Calculated properties

formula & space group & case & method & remark & result & experimental value \\
\hline
calcium lead oxide Ca₃PbO₅ & P4̄3m & - & HSE06 & - & calculated smallest direct gap 1.957 eV; directionally averaged hole effective mass (harmonic mean) 1.686 mₑ & - \\
PbCO₂Cl & C2/m & (010) biaxial strain, ε = +2% & PBEsol & - & min. optical phonon freq. at Γ (imag. as negative) 34.48 cm^-1; average high-frequency dielectric constant 4.580; isotropically averaged refractive index n(λ → ∞) 2.140 & - \\
ScRhNiHg & F-43m & - & HSEsol & - & min. optical phonon freq. at Γ (imag. as negative) 145.7 cm^-1 & - \\
vanadium molybdenum telluride V₂MoTe₆ & C2/m & - & rVV10 & - & min. optical phonon freq. at Γ (imag. as negative) 56.59 cm^-1 & - \\
Sr-Sn compound Sr₂Sn & Fm3̄m & - & r2SCAN & - & second-order elastic constant C44 14.75 GPa; ν (Hill average) 0.233; aggregate compressional wave velocity VP 3.646 km s⁻¹; polycrystalline shear wave velocity 2.152 km s⁻¹; Debye temperature from elastic constants 202.8 K & - \\
ordered Hf₀.₂₅Zr₀.₇₅S₀.₂₅Te₁.₇₅ & P3m1 & - & LDA & - & E_form -1.0 eV/atom & - \\
SrRhGe₂Si & I4mm & - & r2SCAN & - & phonon-limited basal-plane resistivity at 300 K 28.32 μΩ-cm; phonon resistivity ρph parallel to c at T = 300 K 20.70 μΩ-cm; total EPC strength λ 0.466; electronic mean free path ℓ at 300 K 7.686 nm & - \\
Ga₂SeTe₂ & Imm2 & - & PBEsol & doubtful & static k value 14 & - \\
potassium aluminum sulfide KAlS₂ & R3̄m & - & PBEsol & without LO-TO splitting & maximum zone-center phonon frequency (no LO-TO splitting) 422 cm^-1 & - \\
gold aluminum sulfide AuAlS₂ & R3̄m & - & LDA & - & CBM effective mass 0.30 mₑ & - \\
VOCl & C2/m & - & TM & - & mean density of states in a window of roughly ±0.2 eV centred on EF 0.431 states/eV per atom; spin polarisation near the Fermi level 100 %; largest atomic spin magnetic moment 1.908 μ_B & VOCl (Pmmn): ordered moment = 1.3 μB (for V, 2 K, neutron powder diffraction) \\
Ti-Ag compound Ti₃Ag & Pm3̄n & (001) biaxial strain, ε = -2% & PBEsol & - & mean atomic volume 16 Å³/atom & unstrained Ti3Ag (P4/mmm): volume = 17.31 Å³/atom (diffraction) \\